Simulation summary

- Mg₄WO₅ in No. 87: r²SCAN+U density ρ 6.08 g cm⁻³, energy above the convex hull of competing phases 343 meV per atom
- LiHf₄S₇ in No. 160: r²SCAN+rVV10, from the Fermi surface mean plasma frequency 3.47 eV
- Sc4SiSe3 in I4/mmm: r²SCAN mean atomic volume 20.4 Å³/atom
- AgSbO3 in F-43m: r²SCAN net magnetic moment μ 0.00 μ_B/atom
- NaGe3N4 in Pbca: r²SCAN+rVV10 enthalpy of formation -0.32 eV atom⁻¹
- ZnPdO3 in P-31c: r²SCAN+rVV10 rigidity modulus 24 GPa, Young's modulus 69 GPa
- SrPa2O6 in P-3m1: HSE06 calculated minimum direct band gap 5.17 eV, density ρ 8.59 g cm⁻³, energy above the convex hull of competing phases 17 meV per atom
- CsIn₂SbAs(102) surface in No. 62: r²SCAN+rVV10 surface energy per unit area 0.43 J/m²
- CsGd₂AgS₄ in No. 63: HSE06 calculated energy gap 2.31 eV
- Y₃AsN₄ in No. 160: r²SCAN density ρ 5.76 g cm⁻³, energy above the convex hull of competing phases 80 meV per atom, cohesive energy Ec 5.69 eV atom⁻¹
- rock salt DyAs: r²SCAN electrical resistivity due to phonon scattering at 300 K in the direction of highest conductivity, calculated with r²SCAN 29.68 μΩ-cm, maximum-to-minimum directional resistivity ratio from the r²SCAN functional 1.00, Ziman resistivity ρe-ph at T = 77 K 4.13 μΩ-cm, r2SCAN phonon-limited TCR at 300 K 0.365 % per K, electron transport lifetime τtr at 300 K (Drude model, r2SCAN) 40.3 fs, r2SCAN plasma frequency 2.02 eV
- LiLuF4 in P-42c: HSE06 calculated minimum direct band gap 9.66 eV; vs experiment: LiLuF4 (scheelite, I41/a): band gap 10.4 eV (single crystal)
- LiNi₄Be₃ in No. 229: r²SCAN mean atomic volume 8.9 Å³/atom
- K₂NaSbSeS₃ in No. 36: r²SCAN+rVV10 (remark: without LO-TO splitting) highest Γ-point phonon frequency 375 cm⁻¹
- La₂Rh₅PtB₄ in No. 47: r²SCAN enthalpy of formation -0.72 eV atom⁻¹
- pyrochlore Gd₂Mn₂O₇(110) surface: r²SCAN (remark: may be polar) surface energy per unit area 1.43 J/m²
- MgZnSb2 in Pca21, temperature: 600, bands: hse06, carriers: holes, doping: 19: phonons at Γ and the response to a field (r²SCAN) εs (AMSET input) 26.0, effective polar phonon energy 16 meV
- RbKBaCu in No. 164: r²SCAN density ρ 2.37 g cm⁻³, energy above the convex hull of competing phases 21 meV per atom, cohesive energy Ec 1.88 eV atom⁻¹, Fermi-level density of states 0.76 per eV per atom
- Be2SnGeP4 in Pmn21: r²SCAN enthalpy of formation -0.30 eV atom⁻¹
- Ga₃AlTeSe₃ in No. 156: r²SCAN+D4 enthalpy of formation -0.63 eV atom⁻¹
- Y₄Ni₃HfO₁₄ in No. 166: r²SCAN+U bulk modulus B 202 GPa
- ZnGaAlS4 in I-4: HSE06 calculated energy gap 4.08 eV
- chalcopyrite ZnSiAs₂, temperature: 300: r²SCAN+rVV10 max. principal κL (300 K, BTE, r2SCAN) 23.60 W/(m·K), average lattice thermal conductivity κL at 300 K without isotope scattering (Boltzmann transport equation, r2SCAN) 23.75 W/(m·K), four-phonon contribution to the total scattering rate of heat-carrying phonons at 300 K (BTE, r2SCAN) 10.1 %, phonon mean free path at 50% cumulative lattice thermal conductivity at 300 K (BTE, r2SCAN) 265.9 nm, phononic thermal conductivity κph parallel to the crystallographic a axis at 300 K from the BTE at the r2SCAN level 23.60 W/(m·K), component of the lattice thermal conductivity tensor along b at 300 K (DFT-r2SCAN, BTE) 23.60 W/(m·K); vs experiment: thermal conductivity 14 W/(m K) (300 K)
- Ga₂Ti₂O₇ in No. 12: r²SCAN enthalpy of formation -2.74 eV atom⁻¹